DFT results

DFT (PBEsol) run on Pb2RuTaO6 (space group P4/mmm, tetragonal) finished: cell volume per atom = 12.7 A^3/atom
r2SCAN+D3(BJ) run on hexagonal HgO (space group P3121) finished: calculated minimum direct band gap = 1.553 eV
optB88-vdW run on WMoSe2Te2 (space group P3m1, trigonal), -1.5% biaxial strain in the (0001) plane, other dimensions held finished: directionally averaged hole effective mass (harmonic mean) = 1.179 mₑ, energy relative to the unstrained structure = 6.612 meV per atom, average in-plane stress (tensile positive) = -2.859 GPa
DFT (PBEsol) run on maricite NaMnPO4 (space group Pnma), -1.5% biaxial strain in the (100) plane (remark: not the ground state) finished: largest on-site spin moment = 4.083 μ_B, energy relative to the unstrained structure = 2.163 meV per atom, average in-plane stress (tensile positive) = -1.999 GPa
MACE-MPA-0 (machine-learned potential) run on half-Heusler ZrPdSn, +1.5% biaxial strain in the (111) plane finished: energy relative to the unstrained structure = 6.075 meV per atom, average in-plane stress (tensile positive) = 2.934 GPa
vdW-DF-cx run on CuC2N2S2 (space group P-1, triclinic), -1% biaxial strain in the (010) plane finished: cell volume per atom = 16.4 A^3/atom [experimental value: unstrained CuC2N2S2 (P-1): volume 17.25 Å³/atom (300 K, diffraction)]
EAM (force field) run on MgCu2 (space group Fd-3m) finished: cell volume per atom = 15.2 A^3/atom [experimental value: volume 14.42 Å³/atom (diffraction)]
SevenNet-l3i5+D3(BJ) (machine-learned potential) run on CsRbCl2 (space group P4/mmm, tetragonal) (remark: without LO-TO splitting) finished: top zone-centre optical mode = 131 cm-1